Task: estimate the DFT-PBEsol result for Li3VO4 (space group Pmn21) (+1.5% biaxial strain in the (001) plane) (remark: without LO-TO splitting).
Answer: maximum zone-center phonon frequency (no LO-TO splitting) 838 cm-1
Measurements on unstrained Li3VO4 (Pmn21) find a highest zone-centre phonon of 884 cm⁻¹ (powder, infrared absorption).

Q: What does DFT-PBEsol give for CaBe2As2 (space group P-3m1) (under uniaxial strain of +1% in the [0001] direction) (remark: without LO-TO splitting)?
A: The maximum zone-center phonon frequency (no LO-TO splitting) is 463 cm-1.

Task: estimate the DFT-PBEsol result for ZrMoN2 (space group P4/mmm) (remark: without LO-TO splitting).
Answer: maximum zone-center phonon frequency (no LO-TO splitting) 520 cm-1

Task: estimate the MACE-MPA-0 (machine-learned potential) result for Cs2SiBrI5 (space group I4mm) (remark: without LO-TO splitting).
Answer: maximum zone-center phonon frequency (no LO-TO splitting) 272 cm-1

Q: What does DFT-r2SCAN give for alumina (space group R3m) (+1.5% biaxial strain parallel to (0001), zero out-of-plane strain) (remark: without LO-TO splitting)?
A: The maximum zone-center phonon frequency (no LO-TO splitting) is 804 cm-1.
Experiment gives unstrained Al2O3 (corundum, R-3c) a highest zone-centre phonon of 751 cm⁻¹ (ceramic, Raman backscattering).

Task: estimate the PET-OMat-S (machine-learned potential) result for FeCo2Cu (space group P4/mmm) (remark: without LO-TO splitting).
Answer: maximum zone-center phonon frequency (no LO-TO splitting) 273 cm-1

Task: estimate the DFT-PBEsol result for zinc-blende GaN (space group F-43m) (+3% biaxial strain in the (001) plane) (remark: without LO-TO splitting).
Answer: maximum zone-center phonon frequency (no LO-TO splitting) 520 cm-1
Measurements on unstrained GaN (F-43m) find a highest zone-centre phonon of 552 cm⁻¹.

Task: estimate the DFT (LDA) result for CuZn2ScSe4 (space group I-42m) (remark: without LO-TO splitting).
Answer: maximum zone-center phonon frequency (no LO-TO splitting) 293 cm-1

Task: estimate the DFT-PBEsol result for cubic strontium fluoride (space group Fm-3m) (remark: without LO-TO splitting).
Answer: maximum zone-center phonon frequency (no LO-TO splitting) 283 cm-1
In experiments on it, the highest zone-centre phonon is 383 cm⁻¹ (fluorite, 300 K).

Task: estimate the DFT-PBE result for InAl2PAs2 (space group Imm2) (+2.4% biaxial strain in the (010) plane, other dimensions held) (remark: without LO-TO splitting).
Answer: maximum zone-center phonon frequency (no LO-TO splitting) 392 cm-1

Task: estimate the DFT-PBE result for Ag2ClBr (space group R-3m) ((0001) in-plane biaxial strain of +3%) (remark: without LO-TO splitting).
Answer: maximum zone-center phonon frequency (no LO-TO splitting) 147 cm-1

Task: estimate the DFT (LDA) result for MgZn3O4 (space group C2/m) (remark: without LO-TO splitting).
Answer: maximum zone-center phonon frequency (no LO-TO splitting) 537 cm-1

Q: What does MACE-MPA-0+D3(BJ) (machine-learned potential) give for YIn2AlN4 (space group I4/mmm) (remark: without LO-TO splitting)?
A: The maximum zone-center phonon frequency (no LO-TO splitting) is 527 cm-1.

Q: What does PET-OMat-S (machine-learned potential) give for Au2AlSn (space group P-6m2) (under uniaxial strain of -0.75% in the [0001] direction) (remark: without LO-TO splitting)?
A: The maximum zone-center phonon frequency (no LO-TO splitting) is 182 cm-1.

Task: estimate the Stillinger-Weber (force field) result for CdHgSeTe (space group R3m) (external pressure of 3 GPa) (remark: without LO-TO splitting).
Answer: maximum zone-center phonon frequency (no LO-TO splitting) 253 cm-1

Q: What does DFT (LDA) give for Sb2STe2 (space group R3m) ((0001) in-plane biaxial strain of +0.5%) (remark: without LO-TO splitting)?
A: The maximum zone-center phonon frequency (no LO-TO splitting) is 205 cm-1.

Task: estimate the PET-OMat-S (machine-learned potential) result for Cs4RhAuC4 (space group P-3m1) (remark: without LO-TO splitting).
Answer: maximum zone-center phonon frequency (no LO-TO splitting) 1776 cm-1

Q: What does SevenNet-0+D3(BJ) (machine-learned potential) give for Si2As2O (space group Cmc21) (remark: doubtful: it relaxed to a cell whose proportions differ from the given one's by over 8%; without LO-TO splitting)?
A: The maximum zone-center phonon frequency (no LO-TO splitting) is 713 cm-1.

Q: What does DFT (LDA) give for vanadium nitride (space group Fm-3m) (remark: without LO-TO splitting)?
A: The maximum zone-center phonon frequency (no LO-TO splitting) is 412 cm-1.

Task: estimate the PET-MAD-S 1.6 (machine-learned potential) result for B2 AuMg (space group Pm-3m) (remark: without LO-TO splitting).
Answer: maximum zone-center phonon frequency (no LO-TO splitting) 197 cm-1

Task: estimate the DFT-PBE result for tetragonal rutile tin dioxide (under uniaxial strain of -1.5% in the [001] direction) (remark: without LO-TO splitting).
Answer: maximum zone-center phonon frequency (no LO-TO splitting) 725 cm-1
Experimentally, unstrained SnO2 (rutile, P42/mnm) has a highest zone-centre phonon of 776 cm⁻¹ (single crystal, B2g, Raman).

Q: What does DFT-PBE give for wurtzite magnesium oxide (remark: without LO-TO splitting)?
A: The maximum zone-center phonon frequency (no LO-TO splitting) is 516 cm-1.
Experimentally, MgO (rocksalt, Fm-3m) has a highest zone-centre phonon of 396 cm⁻¹ (single crystal, 300 K, infrared spectroscopic ellipsometry).

Q: What does DFT-PBE give for a two-dimensional crystal of germanium monosulfide (under an in-plane biaxial strain of -3%) (remark: without LO-TO splitting)?
A: The maximum zone-center phonon frequency (no LO-TO splitting) is 325 cm-1.

Q: What does PET-OMAD-S (machine-learned potential) give for LiInO2 (space group R-3m) (-0.75% uniaxial strain along [0001]) (remark: without LO-TO splitting)?
A: The maximum zone-center phonon frequency (no LO-TO splitting) is 472 cm-1.

Task: estimate the PBE+D3(BJ) result for MoSeTe (space group P63mc) (-1.6% biaxial strain in the (0001) plane) (remark: without LO-TO splitting).
Answer: maximum zone-center phonon frequency (no LO-TO splitting) 326 cm-1

Q: What does PBE+D3 give for hexagonal cadmium sulfide (remark: without LO-TO splitting)?
A: The maximum zone-center phonon frequency (no LO-TO splitting) is 295 cm-1.
In the lab, CdS (F-43m) shows a highest zone-centre phonon of 246 cm⁻¹ (film, 4.1 nm, 100 K, in situ resonant Raman).

Q: What does optB88-vdW give for platinum disulfide (space group P-3m1) (remark: without LO-TO splitting)?
A: The maximum zone-center phonon frequency (no LO-TO splitting) is 337 cm-1.
In experiments on PtS2 (P-3m1), the highest zone-centre phonon is 343 cm⁻¹ (film, Raman).

Q: What does EAM (force field) give for Pd2Fe3 (space group I4/mmm) (remark: without LO-TO splitting)?
A: The maximum zone-center phonon frequency (no LO-TO splitting) is 270 cm-1.

Task: estimate the PET-OMAD-S (machine-learned potential) result for Au3Cu3In2 (space group Amm2) (remark: without LO-TO splitting).
Answer: maximum zone-center phonon frequency (no LO-TO splitting) 181 cm-1

Q: What does PET-MAD-S 1.6 (machine-learned potential) give for a two-dimensional crystal of carbon (remark: without LO-TO splitting)?
A: The maximum zone-center phonon frequency (no LO-TO splitting) is 1379 cm-1.

Task: estimate the PET-OMat-S+D3(BJ) (machine-learned potential) result for WMoS2Se2 (space group P-6m2) (-2% uniaxial strain along [1-100]) (remark: without LO-TO splitting).
Answer: maximum zone-center phonon frequency (no LO-TO splitting) 424 cm-1

Task: estimate the PET-OMat-S+D3(BJ) (machine-learned potential) result for InGaSe2 (space group P6_3mc) (remark: without LO-TO splitting).
Answer: maximum zone-center phonon frequency (no LO-TO splitting) 261 cm-1